Relaxed structures from a DFT study of La on Hf's site in HfO2 (P42/nmc)

They can include metastable forms and reference structures, such as a clean host or a free molecule. Learned potentials proposed many of the starting structures, and made any amorphous part.

A periodic cell (Hf19LaO40, charge +1), relaxed in r2SCAN with forces of up to 0.23 eV/Å left:
60
Lattice="3.5764 7.1528 -5.2019 3.5764 7.1528 5.2019 7.1528 -3.5764 -5.2019" pbc="T T T"
O 9.839 2.277 -8.196
O 8.196 4.454 -7.641
Hf 6.271 4.5 -6.559
Hf 9.734 4.665 -6.34
O 6.54 2.667 -5.709
O 9.611 2.787 -5.652
O 13.737 9.829 -5.527
O 6.008 6.348 -5.447
O 9.831 6.45 -5.377
O 8.084 0.955 -4.998
O 4.72 4.235 -5.001
O 7.996 4.681 -5.034
O 7.905 8.093 -4.972
O 11.57 8.214 -5.042
Hf 8.036 2.823 -4.079
Hf 11.618 6.425 -3.955
Hf 8.07 9.887 -3.964
Hf 8.093 -0.651 -3.852
Hf 4.515 5.899 -3.925
Hf 8.098 6.401 -3.867
O 4.265 7.99 -3.855
Hf 11.659 9.863 -3.854
Hf 4.391 2.584 -3.805
O 6.291 2.6 -3.012
O 9.792 2.726 -2.983
O 9.833 10.192 -3.046
O 6.298 6.154 -2.862
O 6.269 -0.782 -2.783
O 2.602 2.649 -2.794
O 9.861 6.064 -2.848
O 6.313 9.942 -2.843
O 8.338 8.079 -2.493
O 8.093 0.902 -2.38
O 4.495 4.344 -2.357
O 8.01 4.382 -2.443
O 4.245 7.913 -2.387
O 11.495 8.019 -2.44
O 4.484 0.996 -2.339
O 8.054 11.792 -2.341
Hf 9.783 4.382 -1.454
Hf 6.301 1 -1.393
Hf 6.297 4.457 -1.378
Hf 2.753 0.888 -1.327
Hf 2.618 4.49 -1.303
La 6.331 8.043 -1.253
Hf 6.284 11.664 -1.344
Hf 9.907 7.926 -1.203
O 6.053 2.746 -0.366
O 2.356 2.563 -0.246
O 10.053 6.103 -0.222
O 6.219 6.001 -0.076
O 6.223 10.047 -0.071
O 8.18 4.373 0.135
O 4.102 4.502 0.278
O 8.241 7.97 0.297
O 4.329 8.085 0.327
Hf 8.139 6.101 1.285
Hf 4.547 6.259 1.401
O 6.414 6.245 2.385
O 4.508 7.83 3.017

A periodic cell (Hf47LaO96, charge +1), relaxed in r2SCAN:
144
Lattice="0 -7.1528 10.4038 7.1528 -10.7293 0 7.1528 10.7293 0" pbc="T T T"
O 7.957 -6.077 0.248
O 4.269 0.892 0.227
O 11.669 0.901 0.243
O 7.974 7.816 0.235
O 4.574 -6.317 0.295
O 11.661 -2.65 0.297
O 4.296 -2.616 0.279
O 8.039 -2.645 0.258
O 8.037 0.887 0.274
O 4.292 4.36 0.281
O 7.979 4.426 0.277
O 7.838 -9.864 1.304
Hf 8.035 -7.759 1.325
Hf 4.517 -4.459 1.264
Hf 11.652 -4.49 1.269
Hf 8.111 -4.354 1.347
Hf 0.881 -1.224 1.313
Hf 4.58 -0.872 1.308
Hf 8.137 -0.886 1.316
Hf 11.639 -0.886 1.295
Hf 4.59 2.645 1.338
Hf 8.129 2.655 1.306
Hf 11.673 2.677 1.337
Hf 8.118 6.116 1.371
O 9.879 -7.967 2.275
O 9.863 -4.624 2.303
O 6.298 -4.546 2.277
O 2.733 -4.447 2.346
O 13.362 -1.188 2.277
O 6.354 -1.097 2.261
O 2.738 -1.034 2.277
O 9.885 -0.983 2.346
O 9.878 2.577 2.303
O 6.373 2.747 2.333
O 6.311 6.191 2.289
O 6.249 -7.987 2.385
O 4.76 0.854 2.721
O 7.818 -9.974 2.769
O 8.069 -6.315 2.911
O 4.445 -6.247 2.888
O 11.597 -2.891 2.919
O 8.13 -2.793 2.896
O 0.934 -2.712 2.899
O 4.553 -2.737 2.884
O 8.09 0.837 2.864
O 11.64 0.828 2.856
O 4.561 4.419 2.877
O 8.153 4.486 2.924
Hf 9.93 -6.247 3.842
Hf 2.775 -2.663 3.839
Hf 6.258 -6.206 3.908
Hf 13.401 -2.677 3.902
Hf 6.329 -2.625 3.913
La 2.746 0.886 3.896
Hf 9.851 0.944 3.939
Hf 6.324 4.503 3.911
Hf 6.101 -9.768 4.046
Hf 2.749 -6.149 3.997
Hf 9.879 -2.683 3.963
Hf 6.378 0.969 3.954
O 6.103 -11.615 4.887
O 9.808 -4.53 4.932
O 13.4 -4.479 4.922
O 6.283 -4.418 4.898
O 9.862 -0.875 4.927
O 6.473 -0.832 4.862
O 6.381 2.723 4.941
O 9.931 2.743 4.892
O 6.097 -7.989 4.95
O 2.697 -4.339 4.977
O 9.799 -7.863 5.098
O 2.651 -1.087 5.118
O 7.819 -13.387 5.534
O 4.438 -9.807 5.499
O 7.882 -9.818 5.461
O 7.843 -6.252 5.524
O 11.705 -6.265 5.462
O 4.438 -6.143 5.488
O 8.101 -2.667 5.505
O 11.559 -2.701 5.504
O 4.65 -2.59 5.49
O 4.596 0.904 5.528
O 8.161 0.973 5.497
O 8.111 4.535 5.577
Hf 8.016 -11.624 6.529
Hf 4.443 -7.965 6.486
Hf 8.037 -8.021 6.516
Hf 11.541 -8.018 6.531
Hf 8.011 -4.462 6.471
Hf 11.58 -4.494 6.478
Hf 4.457 -4.365 6.496
Hf 8.023 -0.852 6.485
Hf 11.582 -0.904 6.502
Hf 0.835 -4.397 6.562
Hf 4.392 -0.874 6.593
Hf 7.993 2.733 6.57
O 6.211 -11.57 7.509
O 6.237 -8.013 7.525
O 2.663 -7.919 7.505
O 2.672 -4.443 7.544
O 6.243 -4.408 7.528
O 9.798 -4.421 7.512
O 6.242 -0.846 7.501
O 9.801 -0.842 7.548
O 6.187 2.759 7.534
O 9.772 -11.551 7.608
O 9.785 -8.082 7.594
O 13.335 -4.482 7.552
O 11.511 -6.252 8.038
O 4.491 -6.221 8.036
O 8.004 -13.393 8.09
O 7.994 -9.809 8.082
O 4.397 -9.747 8.081
O 8.031 -6.235 8.083
O 4.409 -2.637 8.082
O 8.01 -2.63 8.097
O 11.6 -2.634 8.089
O 4.437 0.914 8.112
O 8.005 0.966 8.075
O 0.83 -6.236 8.257
Hf 6.189 -9.794 9.044
Hf 2.721 -6.271 9.034
Hf 13.272 -6.263 9.049
Hf 6.212 -13.392 9.142
Hf 2.636 -9.862 9.128
Hf 9.783 -9.83 9.111
Hf 6.241 -6.267 9.06
Hf 9.774 -6.251 9.129
Hf 6.224 -2.725 9.081
Hf 9.803 -2.693 9.053
Hf 6.223 0.86 9.117
Hf 2.631 -2.709 9.161
O 6.418 -15.247 10.15
O 6.083 -11.54 10.073
O 2.297 -8.002 10.075
O 6.154 -8.01 10.112
O 13.564 -8.014 10.118
O 2.268 -4.541 10.088
O 6.162 -4.512 10.13
O 9.815 -4.457 10.119
O 6.048 -0.968 10.07
O 9.877 -0.963 10.139
O 9.856 -11.594 10.152
O 9.832 -8.021 10.161

A periodic cell (Hf19LaO40, charge +1), relaxed in HSE06 with forces of up to 0.20 eV/Å left:
60
Lattice="3.5764 7.1528 -5.2019 3.5764 7.1528 5.2019 7.1528 -3.5764 -5.2019" pbc="T T T"
O 9.835 2.281 -8.184
O 8.199 4.45 -7.657
Hf 6.273 4.5 -6.562
Hf 9.739 4.664 -6.344
O 6.526 2.664 -5.688
O 9.619 2.788 -5.634
O 13.734 9.835 -5.516
O 6.014 6.35 -5.434
O 9.838 6.443 -5.363
O 11.581 8.208 -5.062
O 8.084 0.952 -5.017
O 4.705 4.243 -5.019
O 7.993 4.677 -5.05
O 7.919 8.087 -4.99
Hf 8.038 2.819 -4.077
Hf 11.616 6.419 -3.954
Hf 8.067 9.883 -3.963
Hf 8.096 -0.649 -3.853
Hf 4.513 5.905 -3.921
Hf 8.089 6.396 -3.867
Hf 11.657 9.858 -3.856
Hf 4.395 2.591 -3.806
O 4.261 7.994 -3.833
O 6.293 2.606 -2.993
O 9.794 2.73 -2.967
O 9.833 10.178 -3.029
O 6.274 -0.785 -2.766
O 2.607 2.654 -2.781
O 9.854 6.075 -2.833
O 6.295 6.16 -2.849
O 6.309 9.938 -2.825
O 8.008 4.395 -2.461
O 11.493 8.022 -2.455
O 8.319 8.085 -2.502
O 8.097 0.915 -2.398
O 4.487 0.989 -2.358
O 4.498 4.342 -2.369
O 4.25 7.901 -2.405
O 8.052 11.787 -2.355
Hf 9.777 4.385 -1.458
Hf 6.304 0.996 -1.392
Hf 6.297 4.46 -1.374
Hf 2.761 0.886 -1.331
Hf 2.623 4.487 -1.306
La 6.32 8.034 -1.252
Hf 6.286 11.663 -1.339
Hf 9.901 7.926 -1.214
O 6.056 2.743 -0.351
O 2.37 2.56 -0.23
O 10.039 6.109 -0.206
O 6.23 6.009 -0.063
O 6.224 10.034 -0.06
O 8.169 4.37 0.114
O 4.11 4.503 0.265
O 8.236 7.974 0.282
O 4.332 8.084 0.318
Hf 8.141 6.101 1.28
Hf 4.548 6.258 1.397
O 6.413 6.246 2.398
O 4.508 7.842 3.006

A periodic cell (Hf19LaO40, charge +1), relaxed in DD-RSH-CAM with forces of up to 0.15 eV/Å left:
60
Lattice="3.5764 7.1528 -5.2019 3.5764 7.1528 5.2019 7.1528 -3.5764 -5.2019" pbc="T T T"
O 9.834 2.284 -8.183
O 8.193 4.455 -7.653
Hf 6.271 4.501 -6.561
Hf 9.736 4.658 -6.348
O 6.521 2.668 -5.683
O 9.617 2.785 -5.633
O 13.729 9.834 -5.518
O 6.018 6.347 -5.437
O 9.838 6.436 -5.372
O 11.575 8.207 -5.054
O 8.082 0.953 -5.014
O 4.702 4.249 -5.013
O 7.999 4.673 -5.045
O 7.92 8.085 -4.986
Hf 8.04 2.818 -4.077
Hf 11.616 6.415 -3.955
Hf 8.068 9.881 -3.965
Hf 8.096 -0.648 -3.854
Hf 4.513 5.909 -3.92
Hf 8.091 6.393 -3.868
Hf 11.657 9.857 -3.855
Hf 4.4 2.593 -3.806
O 4.264 7.997 -3.823
O 6.296 2.607 -2.992
O 9.795 2.733 -2.968
O 9.832 10.173 -3.028
O 6.296 6.154 -2.854
O 6.272 -0.782 -2.773
O 2.611 2.653 -2.787
O 9.855 6.072 -2.84
O 6.311 9.943 -2.832
O 8.01 4.395 -2.455
O 8.321 8.079 -2.5
O 8.097 0.91 -2.394
O 4.486 0.994 -2.354
O 4.497 4.345 -2.37
O 4.251 7.905 -2.412
O 11.498 8.018 -2.449
O 8.053 11.788 -2.351
Hf 9.779 4.387 -1.458
Hf 6.303 0.992 -1.392
Hf 6.295 4.457 -1.375
Hf 2.761 0.887 -1.332
Hf 2.624 4.487 -1.307
La 6.32 8.035 -1.255
Hf 6.286 11.663 -1.34
Hf 9.904 7.931 -1.216
O 6.055 2.742 -0.356
O 2.371 2.561 -0.233
O 10.035 6.115 -0.212
O 6.232 6.007 -0.067
O 6.221 10.038 -0.065
O 8.172 4.37 0.121
O 4.112 4.501 0.268
O 8.235 7.977 0.285
O 4.332 8.082 0.321
Hf 8.14 6.102 1.279
Hf 4.546 6.256 1.399
O 6.41 6.247 2.395
O 4.509 7.843 3.01
